Calculated properties

| compound | space group | case | functional | remark | result | experimental value |
|---|---|---|---|---|---|---|
| tetragonal Ir2CeP2 | P4/nmm | (100) surface plane, slab thickness = 4.1 Å | PET-OMat-S (machine-learned potential) | - | γ_surf 1.1 J/m² | - |
| rock-salt MgSe | Fm-3m | - | SevenNet-0 (machine-learned potential) | - | bulk modulus B 68 GPa | bulk modulus = 62.8 GPa (powder, energy-dispersive X-ray diffraction under pressure) |
| InAlNSb | R3m | (11-20) surface, 5.8 Å film | LDA | doubtful | electron work function 4.9 eV | - |
| monoclinic NiPdGeSi | P21 | (001) surface plane, slab thickness = 5.6 Å | r²SCAN+rVV10 | - | average DOS within approximately ±0.2 eV of the Fermi level 0.397 states/eV per atom | - |
| BN | F-43m | (110) surface, 12.8 Å film | PBE | - | ionisation energy 6.7 eV | - |
| cubic CoMnBe2 | Fm-3m | neutral Mn-on-Be antisite defect, relative to the pure elements, supercell of 32 atoms | MACE-MPA-0 (machine-learned potential) | - | formation energy 0.6 eV | - |
| hexagonal Sn3Hg | P63/mmc | (0001) surface plane, slab thickness = 11.0 Å | PBEsol | - | electron work function 4.3 eV | - |
| orthorhombic dilithium metasilicate (Li2SiO3) | Cmc21 | (110) surface plane, slab thickness = 9.2 Å | LDA | - | electron affinity χ 2.7 eV | - |
| CdI2-type MgBr2 | P-3m1 | - | PBE+D3(BJ) | - | calculated minimum direct energy gap 4.377 eV | band gap = 8.2 eV |
| tetragonal tin antimonide (SnSb) | P4/mmm | (100) surface plane, slab thickness = 15.5 Å | LDA | - | electron work function 4.4 eV | - |
| tetragonal AgTi2 | I4/mmm | substitutional In on the Ag site, 1 out of 9 | LDA | doubtful: it includes the strain energy of another functional's geometry | energy of substitution -0.2 eV | - |
| Mo3Te2Se4 | - | sheet | PW91 | - | calculated energy gap 1.4 eV | - |
| tetragonal Al3Ag | P4/mmm | -1% biaxial strain in the (001) plane | LDA | - | average DOS within approximately ±0.4 eV of the Fermi level 0.344 states/eV per atom | - |
| hexagonal lanthanum sesquioxide | - | (0001) surface plane, slab thickness = 6.2 Å | TPSS | - | γ_surf 0.7 J/m² | - |
| orthorhombic K2SbNbO6 | Pmm2 | neutral Sb vacancy, simulation box of 40 atoms | r²SCAN+rVV10 | - | net spin magnetization integrated over the cell 5 μ_B; maximum local spin moment 0.726 μ_B | - |
| monoclinic CoIrGeSi | P21 | (100) surface plane, slab thickness = 4.6 Å | r2SCAN | doubtful: it includes the strain energy of another functional's geometry | γ_surf 1.6 J/m² | - |
| tetragonal ditantalum silicide (Ta2Si) | I4/mcm | - | PBE | - | cell parameter a 6.193 Å; lattice constant c 5.083 Å; mass density 13.29 g/cm3; mean nearest-neighbor separation 2.609 Å; shortest interatomic distance d_min 2.542 Å | a = 6.157 Å (tetragonal), density = 13.54 g/cm³ (X-ray) |
| elemental rhodium (Rh) | - | (111) surface plane, slab thickness = 4.4 Å | PBE+SOC | - | average DOS within approximately ±0.2 eV of the Fermi level 1.830 states/eV per atom | - |
| trigonal Ga6AsP2Sb3 | P31m | - | r2SCAN | doubtful: it includes the strain energy of another functional's geometry | enthalpy of mixing ΔH_mix from the P3m1 end members Ga2AsSb and Ga2PSb -1.397 meV atom⁻¹ | - |
| indium(II) sulfide (InS) | - | substitutional P on the S site in a sheet, 25% P doping | optB86b-vdW | doubtful | net spin magnetization integrated over the cell 0.357 μ_B; maximum local spin moment 0.081 μ_B | - |
| orthorhombic lithium metagermanate (Li2GeO3) | Cmc21 | (100) surface plane, slab thickness = 9.6 Å | SevenNet-l3i5 (machine-learned potential) | - | γ_surf 0.6 J/m² | - |
| delafossite LaCuO2 | R-3m | neutral Cu interstitial, under -1.5% of biaxial strain in the (0001) plane (on the ordered crystal's own axes), 28-atom cell | HSE06 | - | calculated max. energy gap near EF 1.984 eV; calculated HOMO-LUMO energy gap ΔEHL 0.867 eV; net spin magnetization integrated over the cell 1 μ_B; maximum local spin moment 0.113 μ_B | - |
| orthorhombic zirconium(IV) silicate (ZrSiO4) | Imm2 | - | PBEsol | - | cell parameter a 5.868 Å; unit-cell parameter b 9.994 Å; lattice constant c 9.767 Å | - |
| BiI3-type vanadium tribromide | - | two-dimensional crystal, 2L | LDA+U | - | total magnetic moment per atom 0.5 μB/atom | - |